formula; symmetry; case; functional; remark; result; experiment
Na2MgHgF6; R3; R3-type order, 77% pairs of dissimilar atoms; vdW-DF; doubtful: it includes the strain energy of another functional's geometry; energy relative to the R3 order with 100% unlike pairs 0.866 meV/atom; -
MgY2Pd3; P4/mmm; -; PET-OMat-S (machine-learned potential); -; bulk modulus 86 GPa; -
ZrRuCuAl; F-43m; -; TM; -; volume 15.1 Å³/atom; -
Pt2SSe; P-4m2; -; DFT-PBEsol; -; formation energy -0.34 eV/atom; -
MnFe14Al; Cmmm; +1% uniaxial strain parallel to [001]; DFT-PBEsol; -; net magnetic moment 1.89 μB/atom; -
C8H14O4; P1; external pressure of 0.5 GPa; r2SCAN+D3(BJ); doubtful; hole mass (harmonic mean over directions) 3.356 m_e; -
Ti3S; P6_322; -; mBEEF; -; formation energy -0.61 eV/atom; -
GeBr4 (germanium tetrabromide); C2/c; -; HSE06+D3; -; "density 3.359 g/cm³; mean distance to the nearest neighbour 2.277 Å; lattice constant a 12.57 Å; lattice constant b 5.963 Å; lattice constant c 11.66 Å; β of the conventional cell 117.5 °"; -
Cd5Hg2Te7; R3m; -1.5% biaxial strain in the (0001) plane; Stillinger-Weber (force field); -; volume 33.3 Å³/atom; -
C4H6N4O3S2; P-1; -; rVV10; -; volume 10.6 Å³/atom; volume = 10.81 Å³/atom (100 K, diffraction)
RbLiMoO4; P31c; +1% biaxial strain in the (0001) plane; DFT-PBEsol; -; calculated band gap 4.52 eV; -
AgZnVO4; I-4; -; CHGNet 0.3.0 (machine-learned potential); -; "elastic constant C44 2.55 GPa; Poisson's ratio (Hill average) 0.452; longitudinal speed of sound in a polycrystal 3.510 km/s; transverse speed of sound in a polycrystal 1.036 km/s; elastic Debye temperature 139.2 K"; -
Ba2YZrO6; C2/m; +0.75% biaxial strain parallel to (010); DFT-PBEsol; -; "reflectance at 589 nm 7.367 %; refractive index at 589 nm 1.742; extinction coefficient at 589 nm 0.057; refractive index at 193 nm 2.514; extinction coefficient at 193 nm 1.084"; -
La2CoRu2Ni; C2/m; -; DFT-PBEsol; -; calculated band gap 0.00 eV; -
GeC (germanium carbide); P-4m2; -; HSEsol; -; calculated band gap 0.00 eV; -
CsSrH3; Pm-3m; -1% uniaxial strain parallel to [001]; HSE06@PBE; -; calculated band gap 3.77 eV; -
CuAgIn2S3Te; Cm; -; MACE-MPA-0+D3(BJ) (machine-learned potential); -; bulk modulus 56 GPa; -
Sn3Si; Imm2; external pressure of 0.5 GPa; DFT (LDA); -; volume 29.9 Å³/atom; -
Ti3Si5C8; P3m1; -; AK13; -; calculated band gap 1.08 eV; -
Zr2Si (dizirconium silicide); I4/mcm; +1.5% uniaxial strain parallel to [001]; DFT-r2SCAN; -; "density of states within about 0.2 eV of the Fermi level 0.510 states/eV per atom; energy relative to the unstrained cell 2.926 meV/atom; uniaxial stress, positive in tension 3.099 GPa"; -
Mg3STe2; Imm2; -; DFT-PBEsol; -; bulk modulus 42 GPa; -
Mg2Pb5S5Se2; Cm; constrained to the Mg2Cd5S5Se2 lattice; DFT-r2SCAN; -; "mean distance to the nearest neighbour 2.674 Å; mean distance from the Pb site to its 4 nearest neighbours 2.948 Å"; -
Mg2ZnSb2; Ibam; -; DFT-r2SCAN; -; "lattice constant a 6.832 Å; lattice constant b 11.86 Å; lattice constant c 5.906 Å; density 4.964 g/cm³; mean distance to the nearest neighbour 2.796 Å"; -
TaNb2Cr2N5; Imm2; -; PBEsol+DMFT; -; "largest lasting moment of a d shell in the paramagnet 2.605 μB; largest instantaneous moment of a d shell 2.952 μB"; -
V2GaS4; I4_1/amd; -; DFT-PBEsol; -; "density of states within about 0.4 eV of the Fermi level 0.612 states/eV per atom; shear modulus (Hill average) 26.90 GPa; Young's modulus (Hill average) 73.79 GPa; largest spin moment on one atom 1.798 μB; Poisson's ratio (Hill average) 0.371; longitudinal speed of sound in a polycrystal 5.687 km/s"; -
RuO4 (ruthenium tetroxide); C2/c; (001) biaxial strain, ε_∥ = +2%, ε_⊥ = 0; r2SCAN+D3(BJ); -; "energy relative to the unstrained cell 0.647 meV/atom; mean in-plane stress, positive in tension 0.676 GPa"; -
CsCdCl2Br; P4/mmm; -; DFT-HSE06; -; volume 31.2 Å³/atom; -
RbNaAg2Se2; C2/m; -; DFT-PBEsol; -; "transverse speed of sound in a polycrystal 1.197 km/s; elastic Debye temperature 123.8 K"; -
BaCuTiH6; F-43m; -0.5% uniaxial strain parallel to [111]; DFT-PBEsol; doubtful: the cells may differ in a second way, such as a distortion that only some of them made, so their differences needn't come from the stated change; net magnetic moment 0.11 μB/atom; -
Mo2Rh3; I4/mmm; -; PET-OMat-S (machine-learned potential); -; formation energy 0.06 eV/atom; -
rhombohedral arsenic; -; +2.4% biaxial strain parallel to (0001); DFT (LDA); without LO-TO splitting; highest zone-center phonon frequency 222 cm-1; unstrained As (A7, R-3m): highest zone-centre phonon = 257 cm⁻¹ (A1g mode, approximate, Raman spectroscopy)
Sr3CoN3; Cmcm; -; MACE-MPA-0 (machine-learned potential); -; "shear modulus (Hill average) 31.47 GPa; Young's modulus (Hill average) 80.45 GPa; Poisson's ratio (Hill average) 0.278; longitudinal speed of sound in a polycrystal 4.601 km/s; transverse speed of sound in a polycrystal 2.550 km/s; elastic Debye temperature 323.7 K"; -